When RuHfN2 (Pmma) is calculated with DFT (r2SCAN), the theoretical density is 11.88 g/cc, the mean nearest-neighbour distance is 2.199 Å, the lattice parameter a is 5.511 Å, the cell parameter along the b axis is 3.023 Å, the c-axis lattice parameter is 5.159 Å and the mean distance between the ruthenium site and the 6 closest atoms is 2.215 Å.
When scandium oxyorthosilicate (I41/amd) is calculated with HISS+SOC, the computed Eg is 5.47 eV.
When SrLiP (P-6m2) (+2.4% biaxial (11-20) strain at constant perpendicular cell length) is calculated with CHGNet 0.3.0 (machine-learned potential) (remark: without LO-TO splitting), the ω_max(Γ) is 360 cm⁻¹.
We ran MACE-MPA-0 (machine-learned potential) on TiV3C4 (Cmmm) and found that its Hill-averaged shear modulus GH is 193.2 GPa, its Hill-averaged Young's modulus is 484.0 GPa, its Voigt-Reuss-Hill Poisson ratio ν_VRH is 0.252, its polycrystalline longitudinal sound velocity is 10.21 km s⁻¹, its S-wave velocity of the polycrystalline material is 5.875 km s⁻¹ and its Debye temperature ΘD from the average sound velocity is 926.2 K.
We ran MS2 on TaTi2B6 (P6/mmm) and found that its electronic density of states near the Fermi level (within about 0.2 eV) is 0.219 states/eV per atom.
We ran DFT (LDA) on TiPt5 (Cmmm) (remark: doubtful: it includes the strain energy of another functional's geometry) and found that its formation energy per atom is -0.62 eV atom⁻¹.
When Zr3SnSTe7 (P3m1) is calculated with r2SCAN+rVV10, the atomic volume is 30.5 Å³/atom.
When W2TaS2Se4 (P3m1) is calculated with rVV10, the elastic stiffness constant C33 is 49.70 GPa, the elastic stiffness constant C44 is 11.38 GPa and the Voigt-Reuss-Hill Poisson ratio ν_VRH is 0.255.
We ran PET-OMat-S (machine-learned potential) on Cd3In2GaP3Se3 (Cm) (+1.6% biaxial strain in the (010) plane) and found that its strain-induced change in total energy is 4.494 meV per atom and its mean in-plane stress (negative in compression) is 1.630 GPa.
We ran revTPSS on Al2CuMn (P4/mmm) and found that its electronic density of states near the Fermi level (within about 0.2 eV) is 0.453 states/eV per atom, its mean magnitude of the group velocity on the Fermi surface is 4.809 10⁵ m/s, its spin polarisation near the Fermi level is -5.78 % and its max. atomic spin moment ms is 2.320 Bohr magnetons.
We ran HISS on HgFe2Y3 (P4/mmm) (remark: not the ground state; doubtful) and found that its elastic stiffness constant C44 is 47.43 GPa, its Voigt-Reuss-Hill Poisson ratio ν_VRH is 0.261, its polycrystalline longitudinal sound velocity is 4.098 km s⁻¹, its S-wave velocity of the polycrystalline material is 2.329 km s⁻¹ and its Debye temperature ΘD from the average sound velocity is 267.1 K.
We ran SCAN on CaCu5-type Pt5Sr and found that its atomic volume is 18.0 Å³/atom. In the lab, Pt5Sr (P6/mmm) shows a volume of 18.35 Å³/atom (diffraction).
When Co2Fe3 (C2/m) (-2.4% biaxial strain in the (001) plane) is calculated with DFT (PBEsol) (remark: without LO-TO splitting), the ω_max(Γ) is 334 cm⁻¹.
When BiCdCaK2Sb (I212121) is calculated with optB88-vdW, the atomic volume is 36.1 Å³/atom.
When NbW2VSi8 (P4/mmm) is calculated with DFT (r2SCAN), the electronic density of states near the Fermi level (within about 0.4 eV) is 0.255 states/eV per atom.
We ran DFT (r2SCAN) on ZnCdMg2O4 (R3m) (+3% [0001] uniaxial strain) and found that its atomic volume is 10.5 Å³/atom.